DFT results

Crystal & Symmetry & System & Functional & Remark & Calculated bandgap energy [eV] & lab value \\
\hline
monoclinic CoAs$_2$ & P2$_1$/c & under uniaxial strain of -0.5% in the [010] direction & PBEsol & doubtful: the gap is so narrow that the bands may be crossed or inverted & 0.14 & unstrained CoAs2 (P21/c): band gap = 0.35 eV (thermal gap, approximate) \\
chalcopyrite CdGeAs$_2$ & - & under uniaxial strain of -3% in the [110] direction & B1WC & - & 0.55 & unstrained CdGeAs2 (I-42d): band gap = 0.53 eV (0 K) \\
triclinic Cd$_2$SnGeBr$_8$ & P$\bar{1}$ & - & vdW-DF2 & - & 1.86 & - \\
Ag3BiTe4 & C2/m & - & HISS & - & 0.00 & - \\
cubic CdSe & Fm$\bar{3}$m & - & r²SCAN & doubtful: the gap is so narrow that the bands may be crossed or inverted & 0.03 & CdSe (wurtzite, P63mc): band gap = 1.73 eV (at Γ) \\
monoclinic GeClBr & C2/m & - & RS-DDH & - & 3.90 & - \\
monoclinic B$_4$As$_3$P & Cm & - & mBJ & - & 1.68 & - \\
trigonal GaAl$_2$N$_3$ & P$\bar{3}$m1 & under an applied pressure of 8 GPa & HSE06 & - & 4.57 & GaAl2N3 (alloy, P63mc): band gap = 4.87 eV (film, optical transmittance and reflectance) \\